Compound & Space group & System & Method & Remark & Result & expt. \\
\hline
triclinic copper(II) tungstate & - & structure from r2SCAN relaxation & r2SCAN with independent particles and HSE06's gap, where absorption reaches 1 per μm & by direct transitions alone, 0.07 eV above the indirect gap & calculated opt. band gap 3.59 eV & band gap = 2.3 eV (triclinic, wolframite-related, 300 K, optical absorption) \\
spinel LiTi2O4 & Fd-3m & - & AM05 & - & spin moment per Ti atom 0.00 μ_B & - \\
rock-salt hafnium mononitride & Fm-3m, No. 225 & - & BEEF-vdW & - & effective isotropic shear modulus μ 150 GPa; tensile modulus (isotropic) 380 GPa; Poisson's ratio (polycrystalline average) 0.264; stiffness matrix element C11 581 GPa; stiffness matrix element C12 112 GPa; stiffness matrix element C13 112 GPa & shear modulus = 202 GPa (cubic), Young's modulus = 498 GPa (rock salt, orientation average from single-crystal elastic constants), Poisson's ratio = 0.25 (cubic), C11 = 679 GPa (rock salt), C12 = 119 GPa (295 K, neutron scattering) \\
tolbachite (cupric chloride) & - & - & revTPSS & it relaxed far from the starting structure; in its own antiferromagnetic order & net magnetic moment μ 0.0 Bohr magnetons per atom & - \\